DFT results

Zr3RhPd2Zn3 in P-62m by r²SCAN -> ⟨V<sub>Bader</sub>⟩(Zr) 14.3 Å^3, ⟨V<sub>Bader</sub>⟩(Rh) 20.1 Å^3, ⟨V<sub>Bader</sub>⟩(Pd) 21.8 Å^3, ⟨V<sub>Bader</sub>⟩(Zn) 15.4 Å^3
lanthanum vanadium germanide La<sub>2</sub>V<sub>3</sub>Ge<sub>4</sub> in No. 14 by r²SCAN -> largest local spin moment inside an integration sphere 1.98 Bohr magnetons, energy of the most stable non-altermagnetic spin configuration with respect to the most stable altermagnetic one -22 meV per magnetic atom
Ca3InP in C2/m by HSE06 -> calculated bandgap energy 0.0 eV
ordered Mg<sub>0.25</sub>Cd<sub>0.75</sub>CO<sub>3</sub> in No. 148 by HSE06 -> calculated bandgap energy 5.0 eV
thallium vanadium iodide TlVI<sub>3</sub> in No. 15 by r²SCAN+U+rVV10 -> number of electrons in occupied 6s states per Tl atom 2.0, thallium 6s band centre (filled states only, valence band top at zero) -4.69 eV, number of electrons in occupied 6p states per Tl atom 0.9, number of electrons in occupied 3d states per V atom 3.7, vanadium 3d band centre (filled states only, valence band top at zero) -0.84 eV, number of electrons in occupied 5p states per I atom 5.3
Ba<sub>2</sub>SrPd intermetallic in No. 71 by r²SCAN+rVV10 -> E<sub>f</sub> -0.3 eV per atom
MoCr<sub>2</sub>Pt<sub>9</sub> intermetallic in No. 123 by r²SCAN -> DOS at the Fermi level 1.03 per eV per atom
yttrium molybdenum boride YMoB<sub>3</sub> in No. 11 by r²SCAN -> reflectance at a wavelength of 450 nm 43 %, reflectance at a wavelength of 550 nm 49 %, reflectance at a wavelength of 633 nm 49 %, reflectance at a wavelength of 650 nm 49 %
CaGa<sub>3</sub>Al<sub>4</sub> intermetallic in No. 123 by r²SCAN -> ⟨V<sub>Bader</sub>⟩(Ca) 15.1 Å^3, ⟨V<sub>Bader</sub>⟩(Ga) 29.4 Å^3, ⟨V<sub>Bader</sub>⟩(Al) 13.2 Å^3
β-Ga<sub>2</sub>O<sub>3</sub> in No. 12 by GW (G0W0 from r²SCAN) -> calculated smallest direct gap 4.94 eV, Z factor at the valence band edge 0.78, Z(CBM) 0.84, calculated energy gap including spin-orbit interaction 4.84 eV, calculated spin-orbit-corrected direct band-gap energy 4.94 eV [experiment: smallest direct gap = 4.9 eV (β, ARPES), band gap = 4.6 eV (beta, monoclinic, powder, 300 K, diffuse reflectance)]
ytterbium copper antimonide YbCuSb in No. 194 by r²SCAN -> Yb 5d PDOS at E<sub>F</sub> (states/eV/Yb atom) 0.21, Yb 4f PDOS at E<sub>F</sub> (states/eV/Yb atom) 0.37, Cu 3d PDOS at E<sub>F</sub> (states/eV/Cu atom) 0.035, Sb 5s PDOS at E<sub>F</sub> (states/eV/Sb atom) 0.007, Sb 5p PDOS at E<sub>F</sub> (states/eV/Sb atom) 0.083
K3LiSi4 in Pnma by r²SCAN -> n-type DOS effective mass 1.9 m_0, effective DOS N<sub>c</sub> (T = 300 K) 6.3e+19 cm⁻³, gap to the next-higher conduction band 0.00 eV, effective mass of holes 2.2 m_0, valence-band density-of-states effective mass 4.6 m_0, effective valence band density of states (300 K) 2.5e+20 cm⁻³
Zr2Ru5GeB2 in P4/mbm by r²SCAN -> bare conduction-electron plasma energy E<sub>p</sub> 3.33 eV, minimum unscreened plasma energy over polarizations 2.21 eV, lowest bulk plasmon energy 21.89 eV, solar absorptance α<sub>s</sub> (opaque) 50 %, luminous transmittance of a 10 nm thick film 21 %, width of the photon-energy range with hyperbolic dispersion 0.00 eV
SrMg<sub>4</sub>AgIn<sub>2</sub> intermetallic in No. 166 by r²SCAN -> DOS at the Fermi level 0.27 per eV per atom
CaMgIr intermetallic in No. 189 by r²SCAN -> volume-specific absorption cross-section σ<sub>abs</sub>/V of a small sphere in H₂O (400–700 nm) 18 μm²/μm³, volume-specific absorption cross-section σ<sub>abs</sub>/V of a small sphere in H₂O (700–1350 nm) 4.8 μm²/μm³
LaNi<sub>2</sub>Zn<sub>10</sub> intermetallic in No. 69 by r²SCAN -> ρλ along the worst axis 16.0 ×10⁻¹⁶ Ω m²
MgUI6 in P-31m by r²SCAN+rVV10 shifted to the HSE06 gap -> calculated excess of the optical onset over the energy gap 0.24 eV, direct optical absorption onset E<sub>onset</sub> at 10 μm⁻¹ 3.77 eV, direct-transition absorption coefficient α(589 nm) 0.00 per μm, ideal solar cell efficiency for a 0.5 μm thick absorber with direct absorption only 6.6 %
bismuth magnesium niobium oxide Bi<sub>3</sub>Mg<sub>2</sub>Nb<sub>3</sub>O<sub>14</sub> in No. 166 by r²SCAN -> magnitude of C<sub>Q</sub>(Nb) 79.0 MHz, highest zero-field quadrupole resonance frequency of the Nb nuclei 12.3 MHz
Nb<sub>5</sub>Ru<sub>6</sub>Ga intermetallic in No. 12 by r²SCAN -> E<sub>f</sub> -0.3 eV per atom
AsCsHgSe<sub>3</sub> in No. 14 by r²SCAN+rVV10 shifted to the HSE06 gap -> n<sub>b</sub>(589 nm) 2.68, RI at 589 nm (close to the ab-plane normal) 2.92, refractive index at 589 nm for light polarized at 7° to a 2.93
ordered Ta<sub>0.25</sub>Nb<sub>0.75</sub>Zn<sub>2</sub> in No. 156 by r²SCAN -> color coordinate L* 78, a* coordinate in CIELAB color space 1, CIELAB b* 5, C* (CIELAB color) 5
vanadium arsenide V<sub>7</sub>As<sub>4</sub> in No. 12 by r²SCAN -> ⟨V<sub>Bader</sub>⟩(V) 11.3 Å^3, ⟨V<sub>Bader</sub>⟩(As) 19.7 Å^3
CaScZn17 in R3m by r²SCAN -> electric field gradient V<sub>zz</sub> at Ca 0.17 ×10²¹ V/m², electric field gradient asymmetry η at the calcium nucleus 0.00, magnitude of C<sub>Q</sub>(Ca) 0.171 MHz, highest zero-field quadrupole resonance frequency of the Ca nuclei 0.037 MHz, electric field gradient V<sub>zz</sub> at Sc -0.13 ×10²¹ V/m², electric field gradient asymmetry η at the scandium nucleus 0.00
ScFeAl intermetallic in No. 74 by r²SCAN -> free-carrier plasma frequency 3.73 eV, root-mean-square Fermi velocity 3.44 ×10⁵ m/s, product of resistivity and mean free path 15.0 ×10⁻¹⁶ Ω m², smallest intraband plasma frequency 3.10 eV, highest plasma frequency ω<sub>p</sub> in any direction 4.01 eV, best-axis ρλ 13.1 ×10⁻¹⁶ Ω m²
Sm3Ru4Ge13 in Pm-3n by r²SCAN (remark: metallic, and in good metals electrons carry most of the heat) -> K/μ 1.96, longitudinal sound velocity 4.97 km/s, sound velocity v<sub>T</sub> (shear mode) 2.73 km/s, mean acoustic wave velocity 3.05 km/s, Debye temperature T<sub>D</sub> 343 K, minimum lattice thermal conductivity 0.83 W/(m K)
TiMoIr6 in P4/mmm by r²SCAN -> volume-specific absorption cross-section σ<sub>abs</sub>/V of a small sphere in H₂O (400–700 nm) 6.0 μm²/μm³, volume-specific absorption cross-section σ<sub>abs</sub>/V of a small sphere in H₂O (700–1350 nm) 2.3 μm²/μm³
YAg2SnS4 in P2/m by r²SCAN -> real dielectric function ε<sub>1</sub>(633 nm) 10, imaginary part of the dielectric function at 633 nm 6.8
PbBeF4 in Pnma by r²SCAN shifted to the HSE06 gap + SOC -> n (E ∥ a, λ = 589 nm) 1.65, n<sub>b</sub>(589 nm) 1.67, c-axis refractive index at 589 nm 1.65 [experiment: PbBeF4 (phase not stated): refractive index = 1.612 (at 589 nm, least principal value), refractive index = 1.62 (at 589 nm, greatest principal value)]
francium sodium lanthanum bromide Fr<sub>2</sub>NaLaBr<sub>6</sub> in No. 225 by HSE06 -> calculated smallest direct gap 5.46 eV, calculated energy gap including spin-orbit interaction 5.35 eV, calculated spin-orbit-corrected direct band-gap energy 5.35 eV
strontium lead neptunium oxide SrPb<sub>2</sub>NpO<sub>6</sub> in No. 146 by r²SCAN+U -> saturation magnetization 0.070 T
potassium lead protactinium sulfide KPbPaS<sub>4</sub> in No. 74 by r²SCAN+rVV10 -> d<sub>NN</sub>(Pa–S) 2.57 Å, d<sub>NN</sub>(Pb–S) 2.95 Å, d<sub>NN</sub>(K–S) 2.97 Å
lanthanum ruthenium silicide La<sub>2</sub>Ru<sub>3</sub>Si in No. 166 by r²SCAN -> spectral position of the reflectivity minimum 440 nm, dip reflectivity R<sub>dip</sub> 50 %